Computed values

1. AgSc4Zr (space group P4/mmm), fixed MgSc4Zr cell: r2SCAN meta-GGA density of states within about 0.2 eV of the Fermi level 1.461 states/eV per atom, Drude plasma energy (mean over directions) 2.948 eV, Drude plasma energy (in the basal plane) 3.255 eV, Drude plasma energy (along c) 2.211 eV, resistivity times mean free path, ρλ (mean over directions) 15.11 10⁻¹⁶ Ω m², resistivity times mean free path, ρλ (in the basal plane) 13.01 10⁻¹⁶ Ω m²
2. Au4EuLaPd6 (space group Immm): GGA-PBEsol volume 18.8 Å³ per atom
3. S4ScY (space group P-1): r2SCAN meta-GGA formation energy -1.91 eV per atom
4. AsSZn (space group Pmn2_1): BEEF-vdW (remark: doubtful: it relaxed to a cell whose proportions differ from the given one's by over 8%) volume 20.8 Å³ per atom
5. Ag2NaRbSe2 (space group P-3m1): PET-MAD-S 1.6 (machine-learned potential) volume 25.8 Å³ per atom
6. Co4GaInY4 (space group C2/m): HSE06 hybrid DFT (remark: doubtful: it relaxed to a cell whose proportions differ from the given one's by over 8%) formation energy -0.37 eV per atom
7. ordered Ba0.75Ca0.25 (space group Cmmm): DFT-LDA formation energy 0.02 eV per atom
8. Hg3MgNiRh (space group C2/m), at 12 GPa: MACE-MPA-0 (machine-learned potential) lowest optical phonon at the zone centre (negative if imaginary) -26.16 cm⁻¹
9. HgMg2S6Zn3 (space group P3m1): PET-OMat-S (machine-learned potential) lowest optical phonon at the zone centre (negative if imaginary) 28.20 cm⁻¹, mean lattice thermal conductivity at 300 K 3.494 W/(m K), lattice thermal conductivity across the c axis at 300 K 4.560 W/(m K), lattice thermal conductivity along the c axis at 300 K 1.363 W/(m K), mean lattice thermal conductivity at 300 K with a single isotope of each element 3.620 W/(m K)
10. F6PdSn (space group R-3), (0001) plane strained biaxially by +1.5%: r2SCAN meta-GGA (remark: without LO-TO splitting) highest zone-center phonon frequency 552 cm⁻¹
11. AsFe5Si (space group P4/mmm), (001) plane strained biaxially by -1%: HSE06 hybrid DFT density of states within about 0.2 eV of the Fermi level 0.315 states/eV per atom, spin polarisation near the Fermi level -19.97 %, largest spin moment on one atom 2.730 μB
12. CHf4N3 (space group Pmmm): r2SCAN meta-GGA resistivity at 300 K 14.8 μΩ cm
13. LiSScTe (space group P3m1): MACE-MPA-0 (machine-learned potential) (remark: without LO-TO splitting) highest zone-center phonon frequency 394 cm⁻¹
14. CuNaSe4SnZn (space group I-4): vdW-DF-C09 formation energy -0.47 eV per atom
15. MgCu2GeO4 (space group I-4): optB88-vdW (remark: doubtful: it includes the strain energy of another functional's geometry) formation energy -1.54 eV per atom
16. NTi (space group P-6m2): MS-B86bl density of states within about 0.2 eV of the Fermi level 0.466 states/eV per atom, mean Fermi velocity 2.921 10⁵ m/s, spin polarisation near the Fermi level 41.19 %, largest spin moment on one atom 0.607 μB, energy relative to the rocksalt structure 326.3 meV/atom
17. I4Na2Pb (space group Cmmm), (001)-plane biaxial strain: +2.4%, cell clamped out of plane: GGA-PBEsol energy relative to the unstrained cell 3.064 meV/atom, mean in-plane stress, positive in tension 0.506 GPa
18. CuMg (space group P4/mmm): GGA-PBEsol resistivity times mean free path, ρλ (along c) 8.254 10⁻¹⁶ Ω m²
19. Mg2La2Pd (space group I4/mmm), -1.5% biaxial strain in the (001) plane: r2SCAN meta-GGA (remark: doubtful) energy relative to the unstrained cell 2.341 meV/atom
20. KTe (space group Pbam): GGA-PBEsol elastic Debye temperature 163.9 K
21. CNH6F (space group R3m), +1% biaxial strain in the (0001) plane: HSE06+D3 (remark: doubtful: two programs disagree under rVV10) lattice constant c 13.18 Å
22. Cu2Fr2Te4Ti (space group C222): mBEEF mean electron effective mass 0.94 electron masses
23. CuGa2LaZn (space group I-4m2): optB88-vdW theoretical band gap 0.00 eV
24. O6Ru2Si (space group P-31m): HSE06 hybrid DFT (remark: doubtful; without LO-TO splitting) highest zone-center phonon frequency 827 cm⁻¹
25. IrSiTa (space group F-43m): BLYP (remark: doubtful) hole mass (harmonic mean over directions) 0.722 m_e
26. Rb2HfBr6 (space group Fm-3m), on the lattice of Rb2HfCl6: HSE06 hybrid DFT mean distance to the nearest neighbour 2.817 Å, mean distance from the Br site to its first shell of neighbours 2.578 Å
27. Hg3S4TeZn2 (space group R3m), fixed Cd3Zn2S4Te cell: PET-MAD-S 1.6 (machine-learned potential) lowest optical phonon at the zone centre (negative if imaginary) 18.24 cm⁻¹
28. Al2AuY (space group Cmcm): SevenNet-l3i5 (machine-learned potential) shear modulus (Hill average) 30.72 GPa, Young's modulus (Hill average) 83.21 GPa, Poisson's ratio (Hill average) 0.354, longitudinal speed of sound in a polycrystal 4.357 km/s, transverse speed of sound in a polycrystal 2.071 km/s, elastic Debye temperature 256.8 K
29. PdSe2Te3 (space group P2/m): GGA-PBEsol bulk modulus 46 GPa
30. skippenite (Bi2Se2Te), (0001) plane strained biaxially by +0.75%: PET-OMat-S+D3(BJ) (machine-learned potential) (remark: without LO-TO splitting) highest zone-center phonon frequency 160 cm⁻¹ [observed: unstrained Bi2Se2Te (rhombohedral tetradymite-type, R-3m): highest zone-centre phonon 159 cm⁻¹ (300 K, polarised micro-Raman)]
31. Bi2CuLiSr2 (space group P-6m2): r2SCAN meta-GGA density 6.460 g/cm³, mean distance to the nearest neighbour 2.988 Å, lattice constant a 4.732 Å, lattice constant c 8.796 Å, mean distance from the Bi site to its 3 nearest neighbours 2.732 Å
32. Cd3HgSTe3 (space group P3m1), -1.5% strain applied along the [11-20] axis: r2SCAN meta-GGA lowest optical phonon at the zone centre (negative if imaginary) 18.51 cm⁻¹